Simulation summary

Experiment gives TeI4 (phase not stated) a formation enthalpy of -45.18 kJ/mol (298.15 K, vapour pressure). With MS2, we obtain for TeI4 (tellurium(IV) iodide) [I4_1/amd] a formation energy per atom of -0.1 eV/atom.

In experiments on WO3 (P21/c), the formation enthalpy is -842.7 kJ/mol (monoclinic, 298 K). Calculations on monoclinic tungstia [P2_1/c] with DFT-r2SCAN yield a formation energy per atom of -2.3 eV/atom.

When KF (Fm-3m) is measured, the formation enthalpy is -567 kJ/mol (298.15 K, National Bureau of Standards evaluated thermochemical data). Calculations on B1 potassium fluoride with DFT (LDA) yield a formation energy per atom of -2.9 eV/atom.

Calculations on Cr2GeC MAX phase [P63/mmc] with r2SCANh yield a formation energy per atom of 0.0 eV/atom.

With LAK, we obtain for Li2Pt3B [P4332] a formation energy per atom of -0.6 eV/atom.

With r2SCAN+rVV10, corrected for spin-orbit coupling, we obtain for PbVO2(SeO3)F [Pbca] a formation energy per atom of -1.8 eV/atom.

With DFT-r2SCAN, we obtain for ThSi2-type barium digermanide [I4_1/amd] a formation energy per atom of -0.6 eV/atom.

Calculations on perovskite YTiO3 with DFT-HSE06 yield a formation energy per atom of -3.4 eV/atom.

With r2SCAN+D3, we obtain for Cs2PdSe8 [I4_1/acd] a formation energy per atom of -0.6 eV/atom.

Experimentally, CaTiO3 (Pnma) has a formation enthalpy of -1660.6 kJ/mol (298 K). Calculations on cubic calcium titanium trioxide with r2SCAN+D4 yield a formation energy per atom of -3.4 eV/atom.

As measured, Sc5Pb3 (P63/mcm) has a formation enthalpy of -490.4 kJ/mol, or -0.6353 eV/atom (high-temperature direct synthesis calorimetry). Calculations on Sc5Pb3 [P6_3/mcm] with HSE06, corrected for spin-orbit coupling yield a formation energy per atom of -0.6 eV/atom.

Experimentally, TaSi2 (P6422) has a formation enthalpy of -28.466 kcal/mol (298 K). With DFT-PBEsol, we obtain for C40 tantalum disilicide [P6_422] a formation energy per atom of -0.6 eV/atom.